First-principles data

TiNb2N3 in P-3m1; GGA-PBEsol; formation energy from the elements -1.5 eV per atom
VW2NbS8 in P3m1; vdW-DF2 (remark: doubtful: it includes the strain energy of another functional's geometry); formation energy from the elements -1.0 eV per atom
SrCoC2O6 in C2/m; PBE+U; formation energy from the elements -2.1 eV per atom
CaCdSi2O6 in C2/c; PBEsol+D3(BJ) (remark: doubtful: it includes the strain energy of another functional's geometry); formation energy from the elements -2.6 eV per atom
AgGeF6 in P-1; PET-MAD-S 1.6 (machine-learned potential); formation energy from the elements -2.1 eV per atom
BiVSe4 in P2/m; MACE-MPA-0 (machine-learned potential) (remark: doubtful: it includes the strain energy of another functional's geometry); formation energy from the elements -0.3 eV per atom
M'-yttrium tantalate in P2/c; DFT-LDA (remark: doubtful: it includes the strain energy of another functional's geometry); formation energy from the elements -3.8 eV per atom [expt.: formation enthalpy = -2067 kJ/mol (M' monoclinic, powder, 298 K, oxide melt solution calorimetry with literature oxide enthalpies)]
HfNbN2 in I4_1/amd; DFT-LDA (remark: doubtful: it includes the strain energy of another functional's geometry); formation energy from the elements -2.0 eV per atom
Mg5Cd3Te8 in P222; WC; formation energy from the elements -0.6 eV per atom
MnFeNi2 in Cmmm; GGA-PBEsol; formation energy from the elements 0.0 eV per atom
Cu3Ni in Pm-3m; SevenNet-0 (machine-learned potential); formation energy from the elements 0.0 eV per atom
Au2SiS3 in Cc; GGA-PBE; formation energy from the elements -0.3 eV per atom
MgLuIn3Tl3 in P-4m2; PET-OMat-S (machine-learned potential); formation energy from the elements -0.1 eV per atom
Na3Hg2 in P4/mbm; PET-OMAD-S (machine-learned potential); formation energy from the elements -0.2 eV per atom [expt.: Na3Hg2 (P42/mnm): formation enthalpy = -86.4 kJ/mol, or -0.179 eV per atom (at 291 K)]
Zn2HgSeTe2 in I-4m2; WC; formation energy from the elements -0.4 eV per atom
AlBNP in R3m; GGA-PBEsol; formation energy from the elements -0.8 eV per atom
TlAlNP in R3m; PET-OMAD-S (machine-learned potential); formation energy from the elements -0.2 eV per atom
CoNiGe in P3m1; GGA-PBEsol; formation energy from the elements -0.3 eV per atom
Zr4Al2CN in P-31m; PET-OMat-S (machine-learned potential); formation energy from the elements -0.9 eV per atom
ScTaO4 in I41md; LAK (remark: doubtful: it includes the strain energy of another functional's geometry); formation energy from the elements -3.6 eV per atom
CsCl-type RuGa; GGA-PBE; formation energy from the elements -0.3 eV per atom [expt.: formation enthalpy = -70.8 kJ/mol (give or take 0.024, by direct synthesis calorimetry)]
γ-TiCu in P4/nmm; MACE-MPA-0 (machine-learned potential); formation energy from the elements -0.1 eV per atom [expt.: formation enthalpy = -22.2 kJ/mol (powder, calorimetry)]
La2MoSbTe2 in P-4m2; MACE-MPA-0 (machine-learned potential); formation energy from the elements -0.7 eV per atom
Ru5Cu2Al3 in P2/m; PET-OMat-S (machine-learned potential); formation energy from the elements -0.2 eV per atom